According to PBE, LiAg3Ir2O6 (C2/m) has a maximum on-site magnetic moment of 0.45 μ_B, a saturation magnetisation μ_0M_s of 0.15 T, an absolute spin polarisation at the Fermi level of 94 % and an energy advantage of parallel spin alignment over the best alternative arrangement of 6 meV per magnetic atom.

At the r²SCAN level, the Fe-Ni compound FeNi (R-3m, No. 166) shows a maximum on-site magnetic moment of 2.91 μ_B, a saturation magnetisation μ_0M_s of 1.83 T, an absolute spin polarisation at the Fermi level of 71 % and an energy advantage of parallel spin alignment over the best alternative arrangement of 73 meV per magnetic atom. As measured, Fe0.5Ni0.5 (alloy, Fm-3m) has an ordered moment of 2.54 μB (single crystal, for Fe, 300 K, disordered, neutron scattering). As measured, FeNi (Fm-3m) has a saturation magnetisation of 1.6 T (nominal composition, typical value).

At the PBE level, manganese rhodium nitride (Mn3RhN) (P-4m2, No. 115) shows a maximum on-site magnetic moment of 2.50 μ_B, a saturation magnetisation μ_0M_s of 0.00 T, an absolute spin polarisation at the Fermi level of 0.0 % and an energy advantage of parallel spin alignment over the best alternative arrangement of -273 meV per magnetic atom.

According to r²SCAN, Ca2YGe2Si2 (P42/nmc, No. 137) has a maximum on-site magnetic moment of 0.04 μ_B, a saturation magnetisation μ_0M_s of 0.03 T, an absolute spin polarisation at the Fermi level of 2 % and an energy advantage of parallel spin alignment over the best alternative arrangement of 1.4 meV per magnetic atom.

At the r²SCAN+rVV10 level, U2PN (C2/m) shows a maximum on-site magnetic moment of 1.75 μ_B, a saturation magnetisation μ_0M_s of 0.00 T, an absolute spin polarisation at the Fermi level of 0.0 % and an energy advantage of parallel spin alignment over the best alternative arrangement of -30.1 meV per magnetic atom.

According to PBE, sodium chromium telluride (NaCrTe2) (Fd-3m, No. 227) has a maximum on-site magnetic moment of 3.12 μ_B, a saturation magnetisation μ_0M_s of 0.33 T and an energy advantage of parallel spin alignment over the best alternative arrangement of 34 meV per magnetic atom. In experiments on NaCrTe2 (P-3m1), the saturation moment per atom is 0.65 μB (single crystal, in a saturating field, 2 K, SQUID magnetometry).

According to r²SCAN, CuNiO2 (P3121) (remark: the magnetic order is undecided) has a maximum on-site magnetic moment of 1.53 μ_B and a saturation magnetisation μ_0M_s of 0.00 T.

At the r²SCAN+U+rVV10 level, CrMoBr6 (P42/m) shows a maximum on-site magnetic moment of 2.85 μ_B, a saturation magnetisation μ_0M_s of 0.00 T and an energy advantage of parallel spin alignment over the best alternative arrangement of -53 meV per magnetic atom.

According to r²SCAN+U, calcium manganese fluoride (CaMnF3) (Pm-3m, No. 221) has a maximum on-site magnetic moment of 5.31 μ_B, a saturation magnetisation μ_0M_s of 0.00 T and an energy advantage of parallel spin alignment over the best alternative arrangement of -64 meV per magnetic atom.

According to r²SCAN, GdRe2SiC (Cmcm) has a maximum on-site magnetic moment of 7.01 μ_B, a saturation magnetisation μ_0M_s of 0.00 T, an absolute spin polarisation at the Fermi level of 0.0 % and an energy advantage of parallel spin alignment over the best alternative arrangement of -7 meV per magnetic atom.

At the r²SCAN level, sodium trifluoromanganate (NaMnF3) (R3, No. 146) shows a maximum on-site magnetic moment of 4.24 μ_B and an energy advantage of parallel spin alignment over the best alternative arrangement of -9.4 meV per magnetic atom.

At the PBE level, Sr2CeIrO6 (P21/c) shows a maximum on-site magnetic moment of 0.46 μ_B, a saturation magnetisation μ_0M_s of 0.08 T, an absolute spin polarisation at the Fermi level of 81 % and an energy advantage of parallel spin alignment over the best alternative arrangement of 5 meV per magnetic atom.